{"formula": "LaIrP", "sg": "I4_1md", "xc": "r2SCAN+rVV10", "formation energy [eV per atom]": -1.31}
{"formula": "CuCoS2", "sg": "P2_1/m", "xc": "B1WC", "calculated band gap [eV]": 1.21}
{"formula": "SrHfO3", "sg": "Cmcm", "case": "on the lattice of SrPtO3", "xc": "DFT-r2SCAN", "remark": "without LO-TO splitting", "highest zone-center phonon [cm⁻¹]": 832}
{"formula": "TaIr3Al2", "sg": "P4/mmm", "xc": "SOGGA", "volume [Å³ per atom]": 14.0}
{"formula": "calcium fluoride", "sg": "Fm-3m", "xc": "r2SCANh", "calculated band gap [eV]": 9.00, "experiment": "band gap 12.1 eV"}
{"formula": "Cu2InAlOSe3", "sg": "P1", "xc": "optB88-vdW+U", "volume [Å³ per atom]": 20.5}
{"formula": "perovskite LaNiO3", "sg": "R-3c", "xc": "DFT-HSE06", "calculated band gap [eV]": 0.00, "experiment": "band gap 0 eV (a metal, no gap)"}
{"formula": "Pd2Au2Al", "sg": "I4/mmm", "xc": "PET-OMAD-S (machine-learned potential)", "bulk modulus [GPa]": 166}
{"formula": "Cd7HgS8", "sg": "P3m1", "xc": "PET-MAD-S 1.6 (machine-learned potential)", "formation energy [eV per atom]": -0.76}
{"formula": "Cs2RbKCl2F2", "sg": "P2/m", "xc": "PET-MAD-S 1.6+D3(BJ) (machine-learned potential)", "remark": "doubtful: the cell is unstable against strain in DFT", "bulk modulus [GPa]": 19}
{"formula": "MgPtCuGa", "sg": "F-43m", "xc": "DFT-HSE06", "density of states within about 0.2 eV of the Fermi level [states/eV per atom]": 0.247, "mean Fermi velocity [10⁵ m/s]": 12.85}
{"formula": "scandium arsenate", "sg": "Cmmm", "xc": "LAK", "volume [Å³ per atom]": 10.8}
{"formula": "Zr5VAu2", "sg": "P-4m2", "xc": "WC", "remark": "not the ground state", "magnetic moment [μB per atom]": 0.12}
{"formula": "ZrTiMoN3", "sg": "Imm2", "xc": "DFT (LDA)", "remark": "doubtful: it includes the strain energy of another functional's geometry", "formation energy [eV per atom]": -1.63}
{"formula": "Na2BaSrP2", "sg": "P-4m2", "xc": "DFT-r2SCAN", "lowest optical phonon at the zone centre (negative if imaginary) [cm⁻¹]": 66.81}
{"formula": "BClBrI", "sg": "P2_1/m", "xc": "HSE06+D3", "remark": "without LO-TO splitting", "highest zone-center phonon [cm⁻¹]": 904}